MnIr5 (Cmmm) by PBEsol -> total magnetic moment per atom 0.29 μ_B/atom
Zn2Cu (P4/nmm) by HSE06 -> theoretical E_gap 0.00 eV
AlPS3Se (P1) by r2SCAN -> formation enthalpy -0.65 eV/atom
Li3MoO3F3 (R3), at 1.5 GPa by HSE06+BSE -> lowest direct exciton binding energy 2.924 eV, optical gap (lowest bright exciton) 4.129 eV, index of refraction n at a wavelength of 589 nm accounting for electron-hole attraction 1.808
LaInSe3 (Pnma) by PBEsol (remark: without LO-TO splitting) -> highest Γ-point phonon frequency 202 cm^-1
Ba3Lu4O9 (R3) by r2SCAN -> theoretical E_gap 3.95 eV [experiment: band gap = 5.64 eV (powder, diffuse reflectance)]
Lu2BiAsO8 (C2), -1.2% biaxial strain in the (001) plane by r2SCAN -> lowest zone-center optical phonon frequency (negative if imaginary) 82.64 cm^-1, average electronic part of the relative permittivity 4.603, direction-averaged n(0) 2.146
KCo2As2 (I4/mmm) by PBEsol -> ρλ along the c-axis 79.13 10⁻¹⁶ Ω m²
ZnIn4As4Se (R3m) by PET-MAD-S 1.6 (machine-learned potential) -> stiffness matrix element C44 21.06 GPa, isotropic Poisson ratio (VRH) 0.308, longitudinal sound velocity vl (polycrystalline) 3.988 km s⁻¹, shear sound speed (polycrystalline) 2.099 km s⁻¹, θD from elastic constants 231.7 K
HgAg2I4 (I-42m) by vdW-DF3-opt2 -> formation enthalpy -0.50 eV/atom
PbSnSSe (P2/m), biaxially strained by -0.8% in the (010) plane by HSEsol+SOC -> theoretical lowest direct bandgap 0.367 eV, strain energy per atom 1.739 meV per atom, mean in-plane stress σ∥ (positive = tensile) -1.212 GPa
fergusonite LuNbO4 (C2/c) by PET-MAD-S 1.6 (machine-learned potential) -> lowest zone-center optical phonon frequency (negative if imaginary) 107.5 cm^-1
NaCd2GaSe4 (I-42m) by N12 -> me* 0.13 m_e
TaCu (P4/mmm) by HSE06 -> cell volume per atom 15.0 Å³/atom
LiYSeTe (P3m1), in the LiScSeTe lattice by r2SCAN -> average nearest-neighbor distance ⟨dNN⟩ 2.568 Å, ⟨dNN⟩ (Y site, 6-fold coordination) 2.918 Å
PdCu2 (C2/m), under uniaxial strain of -1.2% in the [100] direction by r2SCAN -> near-Fermi-level density of states (DOS, window half-width ≈ 0.2 eV) 0.299 states/eV per atom, strain energy per atom 0.340 meV per atom, uniaxial stress σ (positive in tension) -0.880 GPa